Simulation summary

r2SCAN run on β-sodium disulfide, under biaxial strain of +3% in the (0001) plane (remark: doubtful) finished: hole conductivity effective mass (directional harmonic mean) = 1.086 mₑ
PBE+D3(BJ)+U run on MgSn5O6, sheet (remark: doubtful) finished: ionization potential (IP) = 5.0 eV
PET-MAD-S 1.6 (machine-learned potential) run on GaAlSe₃ (space group C2/m) finished: formation energy from the elements = -0.8 eV atom⁻¹
HSE06 run on Cd₄SSeTe₂ (space group P3m1), ordered, space group P3m1, 10% unlike pairs finished: calculated E_gap = 0.9 eV
PBE0@PBE run on ordered Ga₀.₂Al₀.₈P (space group Imm2), uniaxial [010] strain of -0.5% finished: calculated E_gap = 2.9 eV
LDA run on rhombohedral chromium tribromide, under biaxial strain of -1.5% in the (0001) plane finished: magnetic moment = 0.8 μB/atom; vs experimental value: unstrained CrBr3 (R-3): saturation moment per atom 0.75 μB
HSE06@PBE run on cubic strontium fluoride, under biaxial strain of -2% in the (110) plane finished: calculated E_gap = 9.2 eV
PBE+D3(BJ) run on InSb3Te6, sheet (remark: doubtful) finished: ionization potential (IP) = 4.9 eV
GFN1-xTB (tight binding) run on BN (boron nitride) (space group P6̄m2), under biaxial strain of -0.8% in the (0001) plane finished: calculated lowest direct band-gap energy E_dir = 4.036 eV; vs experimental value: BN (hexagonal (layered), P63/mmc): smallest direct gap 6.42 eV (film, 300 K, photocurrent excitation spectroscopy)
SevenNet-0 (machine-learned potential) run on CrPt2CoO4 (space group C2/m), -1.5% biaxial strain in the (001) plane (remark: doubtful: it relaxed to a cell whose proportions differ from the given one's by over 8%) finished: mean atomic volume = 12 Å3/atom
r2SCAN+D3(BJ) run on ordered InSe₀.₅S₀.₅ (space group P6̄m2), under biaxial strain of +1% in the (0001) plane finished: hole conductivity effective mass (directional harmonic mean) = 0.251 mₑ, strain energy per atom = 1.528 meV atom⁻¹, average in-plane stress (σ_xx + σ_yy)/2 (tensile > 0) = 0.885 GPa
PBE+D3(BJ) run on ordered Mg₀.₂₅Zn₀.₇₅O (space group P3m1) finished: mean atomic volume = 12 Å3/atom